DFT results

When F9 In2 Lu1 (space group C2/c) is calculated with r2SCAN, the volume is 19.2 Å³ per atom. We ran r²SCAN+D4 on příbramite (CuSbSe2) (space group Pnma) and found that its volume is 23.5 Å³ per atom. We ran r²SCAN+rVV10 on F1 H5 O2 (space group P2₁) and found that its volume is 9.2 Å³ per atom. When In1 Pd2 Th2 (space group P4/mbm) is calculated with r2SCAN, the volume is 24.0 Å³ per atom. We ran r2SCAN on Ac1 Cs1 Ge1 Se4 (space group P2₁) and found that its volume is 34.5 Å³ per atom. We ran r²SCAN+rVV10 on I3 P1 (space group R-3) and found that its volume is 38.6 Å³ per atom. We ran r²SCAN+D4 on Cl7 Nb1 Zn1 (space group P1) and found that its volume is 25.9 Å³ per atom. When F3 O4 P1 Sn3 (space group R3) is calculated with r2SCAN, the volume is 17.4 Å³ per atom. Experimentally, it has a volume of 17.34 Å³/atom (diffraction). We ran r²SCAN+rVV10 on Pb3SnSiS7 (space group P63) and found that its volume is 24.2 Å³ per atom. We ran r2SCAN on BaGaF (space group Cmcm) and found that its volume is 25.8 Å³ per atom. When Cl2 Ge1 (space group P2₁/c) is calculated with optB86b-vdW, the volume is 27.1 Å³ per atom. We ran r2SCAN on N6 Sr1 (space group I4₁/amd) and found that its volume is 15.6 Å³ per atom. When K1 S2 Y1 (space group R-3m) is calculated with PBE, the volume is 26.2 Å³ per atom. Measurements on K1 S2 Y1 (R-3m) find a volume of 25.54 Å³/atom (293 K, diffraction). We ran r²SCAN+rVV10 on SrCuThPS2 (space group Cmcm) and found that its volume is 23.1 Å³ per atom. We ran HSE06 on RbZn2AsTe (space group I4mm) and found that its volume is 27.7 Å³ per atom. We ran optB86b-vdW on Br1 In1 (space group Cmcm) and found that its volume is 31.7 Å³ per atom. When it is measured, the volume is 32.67 Å³/atom (diffraction).